Calculated properties

HSE06 hybrid DFT predicts that the (001) surface of CaCl2-type CaBr2 in Pnnm (6.5 Å film) has an E_vac − E_VBM of 7.04 eV. GGA-PBE gives a sheet of BiSbSeTe2 an E_vac − E_VBM of 5.06 eV. PBE+D3(BJ) gives an ultrathin sheet of Sn₃SSe₅ in #8 (1 layer) (remark: doubtful) an E_vac − E_VBM of 5.94 eV. SCAN predicts that a (112̄0)-oriented surface of w-BN in #186 (12.8 Å film) has an E_vac − E_VBM of 6.95 eV. GGA-PBEsol gives a (110) slab of AlN (about 11 Å thick, with B for the outermost Al) an E_vac − E_VBM of 6.50 eV. PBE+D3(BJ) predicts that a sheet of 3R-MoS2 in R3m (4 layers) (remark: doubtful) has an E_vac − E_VBM of 5.30 eV. In experiments on MoS2 (2H monolayer, P63/mmc), the ionisation energy is 6.02 eV (monolayer, UPS). GGA-PBEsol gives a (112̄0)-oriented surface of 3R-AgAlO₂ (4.4 Å film) an E_vac − E_VBM of 5.47 eV. GGA-PBEsol gives a (0001)-oriented surface of InCu₃O₂ in #166 (13.0 Å film) an E_vac − E_VBM of 4.32 eV.